Simulation summary

We ran r2SCAN+rVV10 on Rb6I5Cl (space group #12) and found that its energy above hull is 12 meV/atom, its cohesive energy is 2.92 eV/atom, its density is 3.54 g/cm³ and its formation energy with spin-orbit coupling is -1.782 eV/atom.

When CaMgSi (calcium magnesium silicide) (space group #62) is calculated with HSE, the computed least direct gap is 0.33 eV, the computed band gap with spin-orbit coupling is 0.29 eV and the computed least direct gap with spin-orbit coupling is 0.34 eV. Experimentally, it has a band gap of 0.26 eV (photoemission).

When La3Au9Ga2 (space group #71) is calculated with r²SCAN, the colour CIELAB (L*) is 81, the colour CIELAB (a*) is 2, the colour CIELAB (b*) is 8 and the colour CIELAB (C*) is 8.

When C8H7NO3 (space group #7) is calculated with r2SCAN+rVV10, the mean electron mass is 3.50 electron masses.

We ran r2SCAN shifted to the HSE06 gap+SOC on K4NaI5 (space group R-3m) and found that its refractive index at long wavelengths is 1.75, its electronic permittivity is 3.06, its refractive index at 589 nm is 1.79, its birefringence at long wavelengths is 0.002, its birefringence at 589 nm is 0.002 and its Abbe number is 26.

When SrCu6Ga6 (space group Immm) is calculated with r²SCAN, the permittivity at 633 nm (ε1) is -11 and the permittivity at 633 nm (ε2) is 28.

We ran r²SCAN on Sr2CuAgN (space group #123) and found that its unscreened plasma energy of free electrons is 4.01 eV, its least unscreened plasma energy over polarisations is 3.30 eV, its lowest plasmon is 8.70 eV, its sunlight absorbed by an opaque piece is 56 %, its daylight through a 10 nm film is 42 % and its width of hyperbolic range is 0.00 eV.

When Sc5Sb2P (space group #62) is calculated with r²SCAN, the states at Fermi level with spin-orbit coupling is 0.66 per eV per atom.

When C11H10Cl2N2O4 (space group P-1) is calculated with r2SCAN+rVV10, the electrons per atom (filled shells, C 2p) is 2.5, the band centre from the valence band top (filled shells, C 2p) is -5.52 eV, the electrons per atom (filled shells, H 1s) is 0.6, the band centre from the valence band top (filled shells, H 1s) is -6.29 eV, the electrons per atom (filled shells, O 2p) is 4.6 and the band centre from the valence band top (filled shells, O 2p) is -4.83 eV.

When FeRh6Pt (space group #123) is calculated with r²SCAN, the volume is 13.8 Å³ per atom.

We ran r²SCAN on Ti4CuInN2 (space group #187) and found that its plasma frequency is 3.09 eV, its rms Fermi velocity is 2.97 ×10⁵ m/s, its resistivity times mean free path is 16.7 ×10⁻¹⁶ Ω m², its lowest plasma frequency is 2.31 eV, its highest plasma frequency is 3.41 eV and its resistivity times mean free path along best axis is 13.6 ×10⁻¹⁶ Ω m².

We ran r²SCAN on Hf2Ir5Pt (space group #55) and found that its interband ε2 (0.5 eV) is 78, its interband ε2 (0.75 eV) is 31, its interband ε2 (1 eV) is 34, its interband ε2 (1.25 eV) is 35, its interband ε2 (1.5 eV) is 27 and its interband ε2 (2 eV) is 18.